Calculated properties

## Fe3Pd [P4/mmm, #123]
DFT (r2SCAN) results
volume: 12.8 Å³/atom
expt.: Fe3Pd (Pm-3m): volume 13.91 Å³/atom (diffraction)

## Ca2Cu4ZnSi3 [P-4m2]
DFT (r2SCAN) results
unscreened plasma energy of free electrons: 5.63 eV
least unscreened plasma energy over polarisations: 5.46 eV
lowest plasmon: 14.66 eV
plasmonic quality −ε1/ε2 at 633 nm: 0.73
sunlight absorbed by an opaque piece: 34 %
daylight through a 10 nm film: 42 %